When MgPtAu<sub>6</sub> intermetallic (space group I4/mmm, No. 139) is calculated with DFT-HSE06 (remark: doubtful: it includes the strain energy of another functional's geometry), the heat of formation is -0.25 eV per atom.

We ran DFT-PBEsol on Pd<sub>6</sub>Ge<sub>2</sub>Si (space group P-62m, No. 189) (remark: without LO-TO splitting) and found that its ω<sub>max</sub>(Γ) is 366 cm^-1.

We ran GFN1-xTB (tight binding) on B<sub>7</sub>NP<sub>6</sub> (space group I-4m2, No. 119) (biaxially strained by +1.5% in the (001) plane) and found that its directionally averaged hole effective mass (harmonic mean) is 0.299 m₀, its elastic strain energy is 5.426 meV atom⁻¹ and its average in-plane stress (σ<sub>xx</sub> + σ<sub>yy</sub>)/2 (tensile > 0) is 5.124 GPa.

When Ti<sub>3</sub>Ta<sub>7</sub> intermetallic (space group C2/m, No. 12) is calculated with DFT-PBEsol, the electronic DOS in a window of about ±0.2 eV centered on the Fermi energy is 1.682 states/eV per atom.

When SiSn (space group P-3m1, No. 164) (uniaxial strain ε = +1% along [11-20]) is calculated with DFT-HSE06, the lattice parameter a is 4.241 angstrom, the length of lattice vector c is 13.86 angstrom, the volumetric mass density is 4.487 g/cc, the average distance from each atom to its closest neighbor is 2.534 angstrom, the minimum first-shell coordination distance d<sub>min</sub> of Si is 2.342 angstrom and the longest Si–X distance (X = first-shell neighbor) is 2.616 angstrom.

We ran PET-OMat-S (machine-learned potential) on Sc2OsPd (space group P4/mmm) (remark: without LO-TO splitting) and found that its ω<sub>max</sub>(Γ) is 322 cm^-1.

We ran DFT-PBEsol on MnNi5 (space group C2/m) and found that its volume per atom is 10.6 A^3/atom.

When RhCo6Pt (space group P-6m2) is calculated with r2SCAN+rVV10, the volume per atom is 11.7 A^3/atom.

When Pb3Zn3S4Te2 (space group P3m1) is calculated with BEEF-vdW, the calculated E<sub>g</sub>^dir is 0.715 eV.

We ran DFT-HSE06 on Na<sub>4</sub>CdAs<sub>2</sub> (sodium cadmium arsenide) (space group R-3m, No. 166) and found that its volumetric mass density is 2.929 g/cc, its average distance from each atom to its closest neighbor is 2.779 angstrom, its lattice parameter a is 5.135 angstrom, its length of lattice vector c is 26.38 angstrom and its Na-site bond distance averaged over the first neighbor shell is 3.287 angstrom.

When Sc<sub>4</sub>GeTe<sub>3</sub> (space group Cmmm, No. 65) (P2/m ordered phase) is calculated with DFT-r2SCAN, the volume per atom is 24.6 A^3/atom.

When ScGaAl2O6 (space group P-3m1) is calculated with GW (G0W0 from PBE), the calculated E<sub>g</sub>^dir is 5.425 eV.

We ran AM05 on Pb3SnZn2Te6 (space group P3m1) and found that its volume per atom is 29.8 A^3/atom.

When Y<sub>5</sub>CoAu<sub>4</sub> intermetallic (space group P4/mmm, No. 123) is calculated with PET-OMat-S (machine-learned potential), the elastic constant C<sub>44</sub> is 32.12 GPa, the Poisson's ratio (Hill) is 0.350, the longitudinal sound velocity v<sub>l</sub> (polycrystalline) is 3.548 km s⁻¹, the S-wave velocity of the polycrystalline material is 1.702 km s⁻¹ and the Debye temperature Θ<sub>D</sub> from the average sound velocity is 201.9 K.

When Y<sub>8</sub>Au intermetallic (space group P-62m, No. 189) is calculated with WC, the electronic DOS in a window of about ±0.2 eV centered on the Fermi energy is 1.170 states/eV per atom.

We ran DFT (LDA) on nickel perrhenate (space group P-3, No. 147) (uud state) and found that its highest spin moment of any atom is 1.540 μB and its energy relative to the FM-initialized state is 0.072 meV per Ni atom.

When Sr<sub>2</sub>OsBiO<sub>6</sub> (strontium osmium bismuth oxide) (space group R-3, No. 148) is calculated with LAK (remark: doubtful: the run may have ended in a false, metastable or unconverged electronic or spin state), the net magnetic moment μ is 0.00 μ_B/atom.

When CoNiGeSi (space group Pm, No. 6) (biaxially strained by -1% in the (001) plane) is calculated with DFT-r2SCAN, the electronic DOS in a window of about ±0.2 eV centered on the Fermi energy is 0.323 states/eV per atom, the elastic strain energy is 2.568 meV atom⁻¹ and the average in-plane stress (σ<sub>xx</sub> + σ<sub>yy</sub>)/2 (tensile > 0) is -3.241 GPa.

When lead telluride (space group P6<sub>3</sub>/mmc, No. 194) (initial structure: NiAs type) is calculated with DFT (LDA), the elastic constant C<sub>44</sub> is 41.87 GPa, the Poisson's ratio (Hill) is 0.300, the longitudinal sound velocity v<sub>l</sub> (polycrystalline) is 2.972 km s⁻¹, the S-wave velocity of the polycrystalline material is 1.589 km s⁻¹ and the Debye temperature Θ<sub>D</sub> from the average sound velocity is 165.2 K. Experimentally, PbTe (Fm-3m) has a transverse speed of sound of 1610 m/s (300 K, ultrasonic pulse-echo). Experimentally, PbTe (NaCl type, Fm-3m) has a Debye temperature of 127 K (298 K, diffraction, X-ray Debye-Waller factors). Experimentally, PbTe (cubic, Fm-3m) has a Poisson's ratio of 0.27 (polycrystal, 293 K). Experimentally, PbTe (rock-salt, Fm-3m) has a longitudinal speed of sound of 2.91 km/s (ultrasonic).

We ran r2SCAN+rVV10 on TiSn<sub>2</sub>SSe<sub>5</sub> (space group P3m1, No. 156) and found that its volume per atom is 24.6 A^3/atom.

We ran DFT-HSE06 on Au<sub>2</sub>In<sub>2</sub>Sb (gold indium antimonide) (space group P3m1, No. 156) and found that its calculated band gap is 0.00 eV.

When C3Cl3N3 (space group C2/c) is calculated with DFT (LDA), the electron band mass is 2.55 m₀.

When scheelite-type scandium vanadate is calculated with DFT-PBEsol, the calculated E<sub>g</sub>^dir is 2.335 eV. When ScVO4 (I41/amd) is measured, the optical gap is 3.49 eV (77 K, lowest band of the luminescence excitation spectrum).

We ran MS-B86bl on NdIrSb (space group I41md) and found that its electronic DOS in a window of about ±0.2 eV centered on the Fermi energy is 0.541 states/eV per atom, its spin polarisation in the vicinity of the Fermi level is 21.93 % and its highest spin moment of any atom is 2.792 μB.

When Fe2NiZnC (space group P4/mmm) (spins parallel) is calculated with DFT-PBEsol, the lattice parameter a is 3.707 angstrom, the length of lattice vector c is 3.765 angstrom, the volumetric mass density is 7.953 g/cc and the average distance from each atom to its closest neighbor is 2.013 angstrom.

When Al3P2As (space group P3m1) is calculated with B3PW91, the calculated band gap is 2.53 eV.

When Bi<sub>2</sub>PbO<sub>5</sub> (bismuth lead oxide) (space group Cmc2<sub>1</sub>, No. 36) is calculated with mBJ, the median optical excitation energy is 6.647 eV.

We ran DFT-r2SCAN on HfIr<sub>5</sub>Al<sub>4</sub> intermetallic (space group P4/mmm, No. 123) (uniaxial strain ε = +2.25% along [001]) and found that its volume per atom is 14.3 A^3/atom.

We ran DFT-r2SCAN on a nanosheet of Ge<sub>2</sub>SeTe and found that its directionally averaged hole effective mass (harmonic mean) is 0.101 m₀.

We ran DFT-r2SCAN on Ag2ReCl6 (space group Fm-3m) and found that its volume per atom is 23.5 A^3/atom. Experiment gives Ag2ReCl6 (R-3) a volume of 23.19 Å³/atom (293 K, diffraction).

We ran DFT-HSE06 on TiNb<sub>2</sub> intermetallic (space group Cmcm, No. 63) (biaxially strained by -2% in the (100) plane) and found that its calculated band gap is 0.00 eV.

When Rh<sub>2</sub>GeAs (space group Pmc2<sub>1</sub>, No. 26) is calculated with MACE-MPA-0 (machine-learned potential), the heat of formation is -0.54 eV per atom.